Calculated properties

We ran GGA-PBE on TaW2 (space group Fmmm) (+2.4% biaxial strain in the (001) plane, other dimensions held) (remark: without LO-TO splitting) and found that its highest optical phonon frequency at Γ is 175 cm⁻¹.
When CdTe (F-43m) is measured, the Debye temperature is 162 K. When CdTe (zincblende, F-43m) is measured, the longitudinal speed of sound is 3.4 km/s (300 K) and the transverse speed of sound is 1.7 km/s (300 K). When rock-salt CdTe (space group No. 225) is calculated with PET-OMAD-S (machine-learned potential), the polycrystalline longitudinal sound velocity is 3.221 km/s, the shear sound speed (polycrystalline) is 1.670 km/s and the Debye temperature Θ_D from the average sound velocity is 185.7 K.
We ran GGA-PBEsol on monoclinic cobalt platinum nickel germanide (Co₂PtNiGe₈) (space group No. 12) (biaxial ε_∥ = -0.8%, (001) plane) and found that its density of states within about 0.4 eV of the Fermi energy is 0.327 states/eV per atom, its strain energy E_s is 1.098 meV atom⁻¹ and its mean in-plane stress (negative in compression) is -1.389 GPa.
When cubic intermetallic FeCoMn₂ (space group No. 225) is calculated with revPBE, the density of states within about 0.2 eV of the Fermi energy is 0.875 states/eV per atom, the average Fermi velocity is 2.843 10⁵ m/s, the spin polarisation near the Fermi level is 81.81 % and the maximum local spin moment is 2.651 μ_B.
We ran GGA-PBEsol on trigonal Ge₂V₂Te₅ (space group No. 164) (ordering with P3̄m1 symmetry, 29% of pairs unlike) and found that its theoretical E_g is 0.00 eV.
When BeBi3PS4 (space group P-43m) is calculated with GGA-PBE, the density ρ is 5.896 g cm⁻³, the mean distance to the closest neighbouring atom is 2.429 angstrom, the unit cell dimension a is 6.073 angstrom and the avg. NN distance at the Bi site (6 neighbors) is 2.933 angstrom.
When orthorhombic tantalum vanadium oxide (TaVO₄) (space group No. 65) (biaxial ε_∥ = -0.8%, (001) plane) is calculated with GGA-PBE, the maximum distance from Ta to its first-shell neighbors is 2.011 angstrom and the out-of-plane strain ε_⊥ for the (001) orientation is 0.635 %.
When PdNiGe2 (space group Pmn21) is calculated with PET-OMat-S (machine-learned potential), the bulk modulus B is 122 GPa.
When tetragonal GeSi₂N₄ (space group No. 122) is calculated with PET-OMat-S (machine-learned potential), the mean atomic volume is 10.4 Å³/atom.
We ran GGA-PBEsol on D03 Fe₃Al (2.5 GPa) (remark: doubtful: the average over energy may be far from the value at the Fermi level itself, and can even change the other way) and found that its density of states within about 0.2 eV of the Fermi energy is 0.894 states/eV per atom and its spin polarisation near the Fermi level is -29.86 %.
In experiments on unstrained LaCl3 (hexagonal, P63/m), the static permittivity is 9.66 (single crystal, along c, 293 K, IR reststrahlen reflection fit). We ran GGA-PBE on hexagonal LaCl3 (space group P63/m) (-0.8% biaxial strain in the (0001) plane) and found that its static k value is 10.1.
When rhombohedral Sn₂CSi₂ (space group No. 160) is calculated with GGA-PBEsol, the mean atomic volume is 21.1 Å³/atom.
When tetragonal titanium silicide (TiSi) (space group No. 129) is calculated with WC, the density of states within about 0.2 eV of the Fermi energy is 1.036 states/eV per atom.
We ran HSE06 hybrid DFT on a sheet of PtS2 (+1% biaxial strain in its plane) and found that its theoretical lowest direct band-gap energy E_dir is 2.695 eV.
When orthorhombic indium aluminum phosphide (In₂AlP₃) (space group No. 44) is calculated with revPBE, the theoretical E_g is 1.44 eV.
Experiment gives unstrained WC (P-6m2) a volume of 10.38 Å³/atom (300 K, diffraction). When rhombohedral tungsten carbide (WC) (space group No. 160) (biaxial ε_∥ = -1.2%, (0001) plane) is calculated with DFT-LDA, the mean atomic volume is 9.9 Å³/atom.
We ran PET-OMat-S (machine-learned potential) on monoclinic CoCdSb₂S₂ (space group No. 6) (-3% biaxial strain parallel to (001), zero out-of-plane strain) and found that its strain energy E_s is 21.17 meV atom⁻¹ and its mean in-plane stress (negative in compression) is -5.690 GPa.
Measurements on In3P2Sb (alloy, F-43m) find a highest zone-centre phonon of 295 cm⁻¹ (film, room-temperature Raman scattering). We ran PET-OMAD-S (machine-learned potential) on In3P2Sb (space group P3m1) (remark: without LO-TO splitting) and found that its highest optical phonon frequency at Γ is 310 cm⁻¹.
In the lab, ZnS (R3m) shows a = 3.82, c = 65.52 Å (21R, hexagonal axes). In the lab, ZnS (wurtzite, P63mc) shows a density of 4 g/cm³ (293 to 298 K). When 21R-ZnS (space group No. 160) (initial symmetry R3m, configuration 1) is calculated with r2SCAN meta-GGA, the unit cell dimension a is 3.807 angstrom, the unit-cell edge length c is 65.44 angstrom, the density ρ is 4.137 g cm⁻³, the mean distance to the closest neighbouring atom is 2.333 angstrom and the d_min(Zn–any atom) is 2.331 angstrom.
When orthorhombic KScSTe (space group No. 25) is calculated with revPBE, the formation energy from the elements is -1.37 eV per atom.
We ran SevenNet-l3i5 (machine-learned potential) on orthorhombic Zr₃GeO₈ (space group No. 71) and found that its Hill shear modulus is 84.72 GPa and its Young's modulus (Voigt–Reuss–Hill average) is 221.7 GPa.
When tetragonal LiBr₂F (space group No. 123) is calculated with GGA-PBEsol, the mean atomic volume is 21.6 Å³/atom.
We ran GGA-PBEsol on orthorhombic CsRbPbBrI₅ (space group No. 44) and found that its formation energy from the elements is -1.05 eV per atom.
We ran r2SCAN meta-GGA on rhombohedral LiCuFBr (space group No. 160) and found that its theoretical lowest direct band-gap energy E_dir is 1.123 eV.
We ran PET-OMat-S (machine-learned potential) on Heusler MgPd₂In and found that its mean atomic volume is 17.1 Å³/atom.
We ran MACE-MPA-0+D3(BJ) (machine-learned potential) on tetragonal lead hafnium titanium oxide (Pb₂HfTiO₆) (space group No. 123) and found that its mean atomic volume is 13.3 Å³/atom.
We ran DFT-LDA on hexagonal intermetallic Zr₅CuPb₃ (space group No. 193) and found that its density of states within about 0.4 eV of the Fermi energy is 0.789 states/eV per atom.
When CaF2 (Fm-3m) is measured, the electronic permittivity is 2.05 (fluorite, 300 K, FT-IR reflectivity and transmittance with Lorentz fit) and the refractive index is 1.4338 (cubic, single crystal, at 589 nm, 298 K). When CaF2 (Fm-3m) is measured, the size of the birefringence is 0.0025 (evaporated film, from columnar microstructure, optic axis normal to film). When fluorite CaF₂ is calculated with AM05, the lowest optical phonon frequency at Γ (imaginary shown as negative) is 237.6 cm⁻¹, the mean high-frequency relative permittivity is 2.297, the n_∞ (orientational average) is 1.516 and the linear birefringence (e-ray index minus o-ray index) is 0.000.
We ran HSE06@PBE on monoclinic BaHg₂Si₂S₇ (space group No. 7) (same cell size and shape as BaHg₂Si₂Se₇) and found that its theoretical E_g is 2.83 eV.
When ilmenite-type MnSnO3 (space group R-3) is calculated with GGA-PBE, the maximum local spin moment is 4.818 μ_B.
We ran DFT-LDA on TaNbMo2Ni12 (space group Pmm2) (-1.5% biaxial strain in the (001) plane) and found that its unit cell dimension a is 4.888 angstrom, its b is 8.189 angstrom, its unit-cell edge length c is 4.468 angstrom, its density ρ is 10.87 g cm⁻³, its mean distance to the closest neighbouring atom is 2.424 angstrom and its smallest first-neighbour distance of tantalum is 2.445 angstrom.
Measurements on unstrained BaTiO3 (Amm2) find a highest zone-centre phonon of 532 cm⁻¹ (Raman scattering). We ran GGA-PBEsol on orthorhombic barium titanium oxide (BaTiO₃) (space group No. 38) (uniaxial strain ∥ [010]: +3%, transverse dimensions constant) (remark: without LO-TO splitting) and found that its highest optical phonon frequency at Γ is 524 cm⁻¹.